Computed values

K2RuCl4F2 (C2/m) was studied in r2SCAN, where its atomic volume equals 22.4 Å³ per atom.
Au₅Ga₂Ge₂ (C2/m) was studied in r2SCAN, where its atomic volume equals 19.7 Å³ per atom.
Within r²SCAN+U+rVV10, Rb₂MnGeBr₆ (Fm3̄m) is found to have an atomic volume of 31.5 Å³ per atom.
Within r2SCAN, Ca₂Rh₃IrAs₄ (P4̄m2) is found to have an atomic volume of 17.9 Å³ per atom.
Within r2SCAN, Cu₂CdCl₄ (P4̄2m) is found to have an atomic volume of 23.4 Å³ per atom.
Within r2SCAN, LiTlZnS₂ (I4̄m2) is found to have an atomic volume of 20.7 Å³ per atom.
Within r2SCAN, Mg₆In₂N (P4/mmm) is found to have an atomic volume of 19.0 Å³ per atom.
PrScS₃ (Pnma) was studied in r2SCAN, where its atomic volume equals 22.6 Å³ per atom.
Within r²SCAN+rVV10, PtGe₂Te₂S₂ (C2/m) is found to have an atomic volume of 23.7 Å³ per atom.
Within r²SCAN+rVV10, La₂SnP (Cmcm) is found to have an atomic volume of 29.9 Å³ per atom.
Tl₂SbCl₃F₂ (P1̄) was studied in r²SCAN+rVV10, where its atomic volume equals 24.4 Å³ per atom.
La2BiAs3 (Imm2) was studied in r²SCAN+rVV10, where its atomic volume equals 29.0 Å³ per atom.
LaRh₆GeSb₃ (P6̄m2) was studied in r2SCAN, where its atomic volume equals 17.7 Å³ per atom.
AgIrO3 (P-1) was studied in r2SCAN, where its atomic volume equals 13.2 Å³ per atom.
Within r2SCAN, calcite (CaCO₃) is found to have an atomic volume of 12.3 Å³ per atom. As measured, CaCO3 (R-3c) has a volume of 12.25 Å³/atom (295 K, diffraction).
C7H5MgNO5 (P21/c) was studied in r²SCAN+rVV10, where its atomic volume equals 9.6 Å³ per atom.
Co₅Al₆ (Immm) was studied in r2SCAN, where its atomic volume equals 12.2 Å³ per atom.
Cs₄CaZn₃F₁₂ (R3̄m) was studied in r2SCAN, where its atomic volume equals 17.1 Å³ per atom.
ZrCo₄Ge₂ (P4₂/mnm) was studied in r2SCAN, where its atomic volume equals 13.4 Å³ per atom.
Y₅Si₂Te (I4/mcm) was studied in r2SCAN, where its atomic volume equals 25.8 Å³ per atom.
Within r2SCAN, Li₃BaP₂ (C2/m) is found to have an atomic volume of 19.7 Å³ per atom.
Ba6As2PS (P21/c) was studied in r²SCAN+rVV10, where its atomic volume equals 38.4 Å³ per atom.
Pd₅Au₂Zn (I4/mmm) was studied in r2SCAN, where its atomic volume equals 15.3 Å³ per atom.
Within r²SCAN+rVV10, NaSrInI₄ (Imma) is found to have an atomic volume of 41.4 Å³ per atom.